First-principles data

Within rVV10, monoclinic Bi7SbSe12 in Pm (remark: doubtful) is found to have a hole mass (harmonic mean over directions) of 1.183 m_e. rhombohedral VKCl6 in R-3 was studied in BEEF-vdW, where its hole mass (harmonic mean over directions) equals 7.438 m_e. orthorhombic Lu3LaTe4F4 in Imm2 was studied in PBEsol, where its hole mass (harmonic mean over directions) equals 0.350 m_e, its shear modulus (Hill average) equals 43.97 GPa, its Young's modulus (Hill average) equals 112.2 GPa, its Poisson's ratio (Hill average) equals 0.276 and its longitudinal speed of sound in a polycrystal equals 4.114 km/s. tetragonal Ag2SI4 in I4/m was studied in PBEsol, where its hole mass (harmonic mean over directions) equals 0.869 m_e, its shear modulus (Hill average) equals 7.97 GPa, its Young's modulus (Hill average) equals 19.85 GPa, its elastic constant C11 equals 25.34 GPa and its elastic constant C12 equals 0.11 GPa. orthorhombic SnCdLi2Te2Se2 in Fmm2 was studied in HISS (remark: doubtful), where its hole mass (harmonic mean over directions) equals 0.439 m_e. BiCrO3 in R-3c was studied in HSE06 (remark: not the ground state), where its hole mass (harmonic mean over directions) equals 1.502 m_e and its largest spin moment on one atom equals 2.429 μB. In experiments on BiCrO3 (C2/c), the ordered moment is 2.55 μB (for Cr, by neutron diffraction). Within r²SCAN, monoclinic Ta2YScO8 in P2 (remark: doubtful) is found to have a hole mass (harmonic mean over directions) of 2.730 m_e. Within PBEsol+D3(BJ), monoclinic ordered Sr0.2Ca0.8O in C2/m is found to have a hole mass (harmonic mean over directions) of 0.820 m_e. NaLiSrBr4 in Cm was studied in r2SCAN+D3(BJ)-ATM (remark: doubtful), where its hole mass (harmonic mean over directions) equals 2.884 m_e. Within HSE06, orthorhombic ordered ZnSe0.25Te0.75 in Pmm2 (remark: doubtful) is found to have a hole mass (harmonic mean over directions) of 0.268 m_e. trigonal SrBa2Sb2 in P-3m1 was studied in vdW-DF-cx, where its hole mass (harmonic mean over directions) equals 0.239 m_e, its shear modulus (Hill average) equals 11.03 GPa, its Young's modulus (Hill average) equals 29.51 GPa, its elastic constant C11 equals 46.63 GPa and its elastic constant C12 equals 28.28 GPa. Mg3HgS4 in P-43m was studied in vdW-DF-cx, where its hole mass (harmonic mean over directions) equals 0.546 m_e, its shear modulus (Hill average) equals 16.59 GPa, its Young's modulus (Hill average) equals 45.25 GPa, its elastic constant C11 equals 67.33 GPa and its elastic constant C12 equals 49.31 GPa. Within HLE16, tetragonal AlGaCaS4 in P4/nbm is found to have a hole mass (harmonic mean over directions) of 1.054 m_e. Within r2SCAN+D3(BJ), orthorhombic VNbO5 in Pmn21 is found to have a hole mass (harmonic mean over directions) of 2.144 m_e and a highest zone-centre vibration of the computed cell of 996.2 cm⁻¹. cubic SrNaP in F-43m was studied in r²SCAN (remark: doubtful), where its hole mass (harmonic mean over directions) equals 1.355 m_e. Within PBEsol, trigonal Zn5MgO6 in P31m is found to have a hole mass (harmonic mean over directions) of 0.589 m_e, a shear modulus (Hill average) of 40.61 GPa, a Young's modulus (Hill average) of 111.2 GPa, a highest zone-centre vibration of the computed cell of 538.4 cm⁻¹, an energy of mixing from ZnO and MgO in the P63mc structure of -4.112 meV/atom and a Poisson's ratio (Hill average) of 0.368. tetragonal AlB2N2P in I-4m2 was studied in mBJ, where its hole mass (harmonic mean over directions) equals 0.488 m_e. K2CdThTe3S in Pm was studied in r2SCAN+D4, where its hole mass (harmonic mean over directions) equals 0.656 m_e. Within HSE06, monoclinic Bi2Mg2S4IBr in Cm (remark: doubtful) is found to have a hole mass (harmonic mean over directions) of 1.150 m_e. Within r²SCAN, HfTi2Fe2OsAl6 in Cm (remark: doubtful) is found to have a hole mass (harmonic mean over directions) of 0.735 m_e. tetragonal Ag2SrO2 in I41/amd was studied in r2SCAN+D4, where its hole mass (harmonic mean over directions) equals 0.568 m_e. monoclinic RhNaRb2I2Br4 in C2/m was studied in optB88-vdW (remark: doubtful), where its hole mass (harmonic mean over directions) equals 3.009 m_e. rhombohedral ordered Ga0.4Al0.6As in R3m was studied in TPSS, where its hole mass (harmonic mean over directions) equals 0.188 m_e. orthorhombic BiZnI in Cmcm was studied in r2SCAN+D3(BJ) (remark: doubtful: the gap is so narrow that the bands may be inverted), where its hole mass (harmonic mean over directions) equals 0.090 m_e.